compound	symmetry	case	theory	remark	result	measured
Ni-Ag-In compound NiAg₈In₅	Amm2, no. 38	-	MACE-MPA-0 (machine-learned potential)	-	volume 19 Å³ per atom	-
ZrS (zirconium sulfide)	P6₃/mmc, no. 194	-	HSE06	-	theoretical band gap 0.0 eV	ZrS (NaCl type, Fm-3m): band gap = 0 eV (a metal, no gap)
Ag-Zn compound AgZn₅	F4̄3m, no. 216	-	PET-OMAD-S (machine-learned potential)	-	volume 14 Å³ per atom	-
Ti-W-Al-Cu compound Ti₂W₁₀Al₃Cu	Fmm2, no. 42	-	HSE06	-	theoretical band gap 0.0 eV	-
K₂CdSiTe₄	Fmm2, no. 42	ε_biax = +2.25% in the (010) plane	r2SCAN+rVV10	-	volume 33 Å³ per atom	-
Na₂NiCrF₇ (sodium nickel chromium fluoride)	Imma, no. 74	-	r2SCAN	-	volume 12 Å³ per atom	volume = 12.37 Å³/atom (diffraction)
Pb₃Mg₃S₂Se₄	Cm, no. 8	-	r2SCANh	-	theoretical smallest direct gap 1.974 eV	-
Fe3Cu4	R3	+4.5% biaxial strain in the (10-10) plane, other dimensions held	HSE12	-	theoretical band gap 0.0 eV	-
Ga₂AlN₂P	Imm2, no. 44	-	PBEsol	-	volume 14 Å³ per atom	-
PtGe₂O₄	P2₁/c, no. 14	-	r2SCAN+rVV10	-	volume 12 Å³ per atom	-
Mg₂Cu₃Si (magnesium copper silicide)	R3̄m, no. 166	-	PET-OMat-S (machine-learned potential)	-	bulk modulus 94 GPa	-
Pb₃STe₂	Immm, no. 71	-	HSE06	-	theoretical smallest direct gap 0.939 eV	-
TaNb₃Pt₂Si₄ (tantalum niobium platinum silicide)	Cm, no. 8	constrained to the TaNb₃Ni₂Si₄ lattice	HSE06	-	density of states within about 0.2 eV of the Fermi level 0.232 states/eV per atom	-
Cr-Cu compound CrCu₃	Pmmn, no. 59	-	PBEsol	not the ground state	energy of formation 0.3 eV per atom	-
ordered ScTe₀.₇₅Se₀.₂₅	Cmmm, no. 65	-	r2SCAN	-	lattice constant a 8.207 Å; lattice constant b 11.61 Å; lattice constant c 4.086 Å; density 5.473 g/cm³; mean distance to the nearest neighbour 2.792 Å; shortest distance from Sc to its first shell of neighbours 2.667 Å	-
Ca₃V₂O₈ (calcium vanadium oxide)	C2/m, no. 12	ε_[010] = -2.25%, uniaxial	r2SCAN	-	lattice constant a 9.876 Å; lattice constant b 5.382 Å; lattice constant c 6.925 Å; density 3.478 g/cm³; mean distance to the nearest neighbour 1.845 Å; shortest distance from V to its first shell of neighbours 1.687 Å	unstrained Ca3V2O8 (II, trigonal, R3c): density = 3.177 g/cm³ (X-ray)
Cu3AsS4	P-43m	+2% biaxial strain in the (111) plane	PBEsol	-	theoretical band gap 0.0 eV	unstrained Cu3AsS4 (phase not stated): band gap = 1.24 eV (298 K)
CrNi₃Te₄ (chromium nickel telluride)	R3m, no. 160	spiral magnetic structure, 120° turn angle	PBEsol	-	theoretical band gap 0.0 eV	-
Ta₂RhAuCo₂Cd₂	P4̄m2, no. 115	-	r2SCAN	-	density of states within about 0.4 eV of the Fermi level 0.468 states/eV per atom; spin polarisation near the Fermi level 7.98 %; largest spin moment on one atom 1.596 μB	-
AlAsO4	C2221	-	PBEsol	-	mean electron mass 0.55 electron masses	-
C₆Cl₄O₂	P2₁/c, no. 14	ε_biax = +1.5% in the (001) plane	LDA	-	theoretical smallest direct gap 1.454 eV	-
ScBr₃ (scandium bromide)	P6₃/m, no. 176	-	r2SCAN	-	bulk modulus 9 GPa	-
MgCdSSe	R3m	+0.75% uniaxial strain along [0001]	PBEsol	-	energy relative to the unstrained cell 0.280 meV/atom; uniaxial stress, positive in tension 0.475 GPa	-
In₂Al₅As₄Sb₃	R3m, no. 160	ε_[0001] = -0.75%, uniaxial	r2SCAN	-	mean transverse strain 0.167 %	-
V-Pd-Au compound VPd₄Au₃	Fmmm, no. 69	-	PET-OMat-S (machine-learned potential)	-	bulk modulus 154 GPa	-
Ir3Ni2Cu	P4mm	-	PET-OMat-S (machine-learned potential)	-	lowest optical phonon at the zone centre (negative if imaginary) 65.42 cm⁻¹	-
ScAgSi2	P4/nmm	-	LDA	-	density of states within about 0.2 eV of the Fermi level 0.478 states/eV per atom	-
ordered Mg₀.₂₅Hg₀.₇₅Te	P4̄3m, no. 215	-	r2SCAN	-	bulk modulus 39 GPa	-
Zr2VFe3	R-3m	spins 120° order	WC	-	net moment 0.0 μB per atom	-
Tl₂MnSnTe₄ (thallium manganese tin telluride)	I4̄2m, no. 121	ε_biax = -1% in the (001) plane	GW (G0W0@r2SCAN)	-	theoretical band gap 1.0 eV	-
MnCo7	Im-3m	-	PBEsol	without LO-TO splitting	top optical phonon 313 cm⁻¹	-
Hf₂MnCdC (hafnium manganese cadmium carbide)	P4/mmm, no. 123	-	HSE06	doubtful: a missing or small moment may come from starting with too little spin, or none	density of states within about 0.4 eV of the Fermi level 0.339 states/eV per atom	-